Simulation summary

With PET-OMat-S (machine-learned potential), we obtain for B$_2$AsSb (P$\bar{4}$m2, no. 115) (sheared by +4.5% between the [100] and [001] axes) a mean lattice thermal conductivity at 300 K of 235.1 W/(m K), a lattice thermal conductivity across the c axis at 300 K of 267.2 W/(m K), a lattice thermal conductivity along the c axis at 300 K of 170.9 W/(m K) and a mean lattice thermal conductivity at 300 K with a single isotope of each element of 292.3 W/(m K).
Calculations on Pb$_4$SnSTe$_4$ (R$\bar{3}$m, no. 166) with DFT-PBEsol (remark: doubtful) yield a mean lattice thermal conductivity at 300 K of 1.221 W/(m K), a lattice thermal conductivity along the c axis at 300 K of 1.348 W/(m K) and a mean lattice thermal conductivity at 300 K with a single isotope of each element of 1.224 W/(m K).
With PET-MAD-S 1.6 (machine-learned potential), we obtain for K$_2$Li$_4$AsSb (Pmm2, no. 25) (remark: doubtful) a mean lattice thermal conductivity at 300 K of 1.887 W/(m K) and a mean lattice thermal conductivity at 300 K with a single isotope of each element of 1.905 W/(m K).
Calculations on Hf$_3$TiO$_8$ (C2/m, no. 12) with DFT-r2SCAN (remark: doubtful: two programs disagree under PBEsol) yield a mean lattice thermal conductivity at 300 K of 7.312 W/(m K) and a mean lattice thermal conductivity at 300 K with a single isotope of each element of 7.330 W/(m K).
Calculations on ZnInNO (Pmc21) with PET-MAD-S 1.6 (machine-learned potential) yield a mean lattice thermal conductivity at 300 K of 18.33 W/(m K) and a mean lattice thermal conductivity at 300 K with a single isotope of each element of 18.68 W/(m K).
With PET-OMat-S+D3(BJ) (machine-learned potential), we obtain for Al$_3$AsSb$_2$ (I$\bar{4}$m2, no. 119) (uniaxially strained by -3% along [001]) a mean lattice thermal conductivity at 300 K of 27.21 W/(m K), a lattice thermal conductivity across the c axis at 300 K of 30.41 W/(m K) and a mean lattice thermal conductivity at 300 K with a single isotope of each element of 27.61 W/(m K).
With PET-OMAD-S+D3(BJ) (machine-learned potential), we obtain for CdI2-type hafnium(IV) sulfide (sheared by +4.5% between the [1$\bar{1}$00] and [11$\bar{2}$0] axes) a mean lattice thermal conductivity at 300 K of 11.69 W/(m K), a lattice thermal conductivity across the c axis at 300 K of 15.76 W/(m K), a lattice thermal conductivity along the c axis at 300 K of 3.544 W/(m K) and a mean lattice thermal conductivity at 300 K with a single isotope of each element of 11.79 W/(m K).
As measured, NaBr (Fm-3m) has a thermal conductivity of 2.5 W/(m K) (273 K, sample pressed at 8000 atm). Calculations on rock-salt NaBr (Fm-3m) with PET-MAD-S 1.6 (machine-learned potential) yield a mean lattice thermal conductivity at 300 K of 3.087 W/(m K) and a mean lattice thermal conductivity at 300 K with a single isotope of each element of 3.103 W/(m K).
In experiments on unstrained ZnS (cubic, F-43m), the thermal conductivity is 26.6 W/(m K) (single crystal, 298 K). In experiments on unstrained ZnS (phase not stated), the thermal conductivity is 27 W/(m K) (polycrystal, CVD, multispectral grade). In experiments on unstrained ZnS (wurtzite, P63mc), the thermal conductivity is 27 W/(m K) (in the basal plane). Calculations on 4H-ZnS (P63mc) (+1.2% uniaxial strain along [11-20]) with PET-OMat-S (machine-learned potential) yield a mean lattice thermal conductivity at 300 K of 25.18 W/(m K), a lattice thermal conductivity across the c axis at 300 K of 26.11 W/(m K), a lattice thermal conductivity along the c axis at 300 K of 23.31 W/(m K) and a mean lattice thermal conductivity at 300 K with a single isotope of each element of 27.02 W/(m K).
With DFT-PBEsol, we obtain for TiGeO$_4$ (Cmmm, no. 65) (remark: doubtful: two programs disagree under PBEsol) a mean lattice thermal conductivity at 300 K of 17.73 W/(m K) and a mean lattice thermal conductivity at 300 K with a single isotope of each element of 18.01 W/(m K).
Measurements on unstrained SiO2 (quartz, P3121) find a thermal conductivity of 7.6 W/(m K) (293 K), a thermal conductivity of 0.0621 W/(cm K) (single crystal, in the basal plane, 300 K, recommended values, high purity) and a thermal conductivity of 12 W/(m K) (along c, normal conditions). Calculations on α-quartz silicon(IV) oxide (P3$_2$21, no. 154) (biaxially strained by +1% in the (0001) plane) with PET-OMAD-S (machine-learned potential) yield a mean lattice thermal conductivity at 300 K of 4.683 W/(m K), a lattice thermal conductivity across the c axis at 300 K of 3.744 W/(m K), a lattice thermal conductivity along the c axis at 300 K of 6.560 W/(m K) and a mean lattice thermal conductivity at 300 K with a single isotope of each element of 4.691 W/(m K).
As measured, ZnTe (F-43m) has a thermal conductivity of 18 W/(m K) (300 K). As measured, ZnTe (cubic, F-43m) has a thermal conductivity of 0.18 W/(cm K) (300 K). Calculations on zinc telluride (R3m, no. 160) with PET-MAD-S 1.6 (machine-learned potential) yield a mean lattice thermal conductivity at 300 K of 22.87 W/(m K), a lattice thermal conductivity across the c axis at 300 K of 23.90 W/(m K) and a mean lattice thermal conductivity at 300 K with a single isotope of each element of 23.91 W/(m K).
With PET-MAD-S 1.6 (machine-learned potential), we obtain for InGa$_5$PAs$_5$ (P3m1, no. 156) a mean lattice thermal conductivity at 300 K of 18.50 W/(m K), a lattice thermal conductivity across the c axis at 300 K of 20.93 W/(m K), a lattice thermal conductivity along the c axis at 300 K of 13.66 W/(m K) and a mean lattice thermal conductivity at 300 K with a single isotope of each element of 18.79 W/(m K).
With PET-OMAD-S (machine-learned potential), we obtain for aluminium monoxycarbide (P$\bar{4}$m2, no. 115) (biaxially strained by -2% in the (001) plane) a mean lattice thermal conductivity at 300 K of 53.94 W/(m K), a lattice thermal conductivity across the c axis at 300 K of 58.92 W/(m K), a lattice thermal conductivity along the c axis at 300 K of 43.99 W/(m K) and a mean lattice thermal conductivity at 300 K with a single isotope of each element of 54.05 W/(m K).
Calculations on BaSb2O6 (P-31m) with DFT-r2SCAN yield a mean lattice thermal conductivity at 300 K of 8.528 W/(m K), a lattice thermal conductivity across the c axis at 300 K of 10.71 W/(m K), a lattice thermal conductivity along the c axis at 300 K of 4.159 W/(m K) and a mean lattice thermal conductivity at 300 K with a single isotope of each element of 8.590 W/(m K).
Calculations on GaAl$_2$As$_3$ (P3m1, no. 156) (biaxially strained by -1% in the (10$\bar{1}$0) plane) with PET-MAD-S 1.6 (machine-learned potential) yield a mean lattice thermal conductivity at 300 K of 45.46 W/(m K), a lattice thermal conductivity across the c axis at 300 K of 49.75 W/(m K), a lattice thermal conductivity along the c axis at 300 K of 36.86 W/(m K) and a mean lattice thermal conductivity at 300 K with a single isotope of each element of 46.02 W/(m K).
Calculations on cubic cadmium peroxide with PET-MAD-S 1.6 (machine-learned potential) yield a mean lattice thermal conductivity at 300 K of 9.330 W/(m K) and a mean lattice thermal conductivity at 300 K with a single isotope of each element of 9.524 W/(m K).
With DFT-r2SCAN, we obtain for Cd3Hg2Te5 (I-4m2) (remark: doubtful: two programs disagree under PBEsol) a mean lattice thermal conductivity at 300 K of 1.202 W/(m K), a lattice thermal conductivity across the c axis at 300 K of 1.286 W/(m K) and a mean lattice thermal conductivity at 300 K with a single isotope of each element of 1.205 W/(m K).
Calculations on Cd3HgS4 (R3m) with DFT-r2SCAN (remark: doubtful) yield a mean lattice thermal conductivity at 300 K of 2.446 W/(m K), a lattice thermal conductivity along the c axis at 300 K of 1.342 W/(m K) and a mean lattice thermal conductivity at 300 K with a single isotope of each element of 2.503 W/(m K).
In the lab, ZrS2 (P-3m1) shows a thermal conductivity of 2.22 W/(m K). With r2SCAN+D3(BJ), we obtain for 1T-ZrS2 (P-3m1) a mean lattice thermal conductivity at 300 K of 13.40 W/(m K), a lattice thermal conductivity across the c axis at 300 K of 18.18 W/(m K), a lattice thermal conductivity along the c axis at 300 K of 3.852 W/(m K) and a mean lattice thermal conductivity at 300 K with a single isotope of each element of 13.63 W/(m K).
Calculations on Mg$_2$SeS (P3m1, no. 156) ((1,1) superlattice) with DFT-r2SCAN yield a mean lattice thermal conductivity at 300 K of 19.42 W/(m K), a lattice thermal conductivity across the c axis at 300 K of 21.55 W/(m K), a lattice thermal conductivity along the c axis at 300 K of 15.16 W/(m K) and a mean lattice thermal conductivity at 300 K with a single isotope of each element of 20.81 W/(m K).
As measured, BeO (P63mc) has a thermal conductivity of 270 W/(m K) (substrate ceramic) and a thermal conductivity of 240 W/(m K) (99.5% pure ceramic). As measured, BeO (bromellite, P63mc) has a thermal conductivity of 370 W/(m K) (in the basal plane). With PET-OMat-S+D3(BJ) (machine-learned potential), we obtain for beryllium monoxide (P6$_3$/m, no. 176) a mean lattice thermal conductivity at 300 K of 91.65 W/(m K), a lattice thermal conductivity across the c axis at 300 K of 61.05 W/(m K), a lattice thermal conductivity along the c axis at 300 K of 152.8 W/(m K) and a mean lattice thermal conductivity at 300 K with a single isotope of each element of 91.94 W/(m K).
Calculations on YSc2In2N5 (R-3m) (-1.5% biaxial strain in the (0001) plane) with PET-OMAD-S+D3(BJ) (machine-learned potential) yield a mean lattice thermal conductivity at 300 K of 12.44 W/(m K), a lattice thermal conductivity across the c axis at 300 K of 14.17 W/(m K), a lattice thermal conductivity along the c axis at 300 K of 8.989 W/(m K) and a mean lattice thermal conductivity at 300 K with a single isotope of each element of 12.45 W/(m K).
With PET-OMat-S (machine-learned potential), we obtain for AlB$_2$N$_3$ (P6$_3$mc, no. 186) (biaxially strained by -1% in the (0001) plane) a mean lattice thermal conductivity at 300 K of 104.5 W/(m K), a lattice thermal conductivity across the c axis at 300 K of 118.3 W/(m K), a lattice thermal conductivity along the c axis at 300 K of 76.68 W/(m K) and a mean lattice thermal conductivity at 300 K with a single isotope of each element of 111.0 W/(m K).
Calculations on Ga$_3$AlAs$_2$P$_2$ (Cmm2, no. 35) with PET-OMAD-S (machine-learned potential) yield a mean lattice thermal conductivity at 300 K of 25.04 W/(m K) and a mean lattice thermal conductivity at 300 K with a single isotope of each element of 25.46 W/(m K).
In the lab, HfO2 (monoclinic, P21/c) at ambient pressure shows a thermal conductivity of 1.14 W/(m K). In the lab, HfO2 (phase not stated) at ambient pressure shows a thermal conductivity of 1.14 W/(m K) (298 to 698 K). Calculations on tetragonal hafnium(IV) oxide (at 2.5 gigapascals) with PET-OMat-S+D3(BJ) (machine-learned potential) yield a mean lattice thermal conductivity at 300 K of 5.132 W/(m K), a lattice thermal conductivity across the c axis at 300 K of 5.372 W/(m K), a lattice thermal conductivity along the c axis at 300 K of 4.654 W/(m K) and a mean lattice thermal conductivity at 300 K with a single isotope of each element of 5.138 W/(m K).
With PET-MAD-S 1.6 (machine-learned potential), we obtain for hafnium zirconate (I4$_1$/a, no. 88) a mean lattice thermal conductivity at 300 K of 3.160 W/(m K), a lattice thermal conductivity across the c axis at 300 K of 3.589 W/(m K), a lattice thermal conductivity along the c axis at 300 K of 2.302 W/(m K) and a mean lattice thermal conductivity at 300 K with a single isotope of each element of 3.164 W/(m K).
Calculations on InB$_3$N$_4$ (P$\bar{4}$3m, no. 215) (at 6 gigapascals) with PET-OMat-S (machine-learned potential) yield a mean lattice thermal conductivity at 300 K of 12.04 W/(m K) and a mean lattice thermal conductivity at 300 K with a single isotope of each element of 12.13 W/(m K).
With PET-OMat-S (machine-learned potential), we obtain for hexagonal InGaO3 (P63/mmc) (-0.8% biaxial strain in the (11-20) plane) a mean lattice thermal conductivity at 300 K of 16.73 W/(m K), a lattice thermal conductivity across the c axis at 300 K of 18.69 W/(m K), a lattice thermal conductivity along the c axis at 300 K of 12.82 W/(m K) and a mean lattice thermal conductivity at 300 K with a single isotope of each element of 16.80 W/(m K).
With PET-OMAD-S (machine-learned potential), we obtain for MgZn$_3$S$_2$Se$_2$ (Amm2, no. 38) a mean lattice thermal conductivity at 300 K of 10.28 W/(m K) and a mean lattice thermal conductivity at 300 K with a single isotope of each element of 10.72 W/(m K).
With PET-OMAD-S (machine-learned potential), we obtain for AlGa$_3$N$_4$ (Pm$\bar{3}$m, no. 221) a mean lattice thermal conductivity at 300 K of 14.09 W/(m K) and a mean lattice thermal conductivity at 300 K with a single isotope of each element of 14.14 W/(m K).
Calculations on Be5ZnO6 (P31m) with DFT-r2SCAN yield a mean lattice thermal conductivity at 300 K of 44.48 W/(m K), a lattice thermal conductivity across the c axis at 300 K of 42.72 W/(m K), a lattice thermal conductivity along the c axis at 300 K of 48.01 W/(m K) and a mean lattice thermal conductivity at 300 K with a single isotope of each element of 46.21 W/(m K).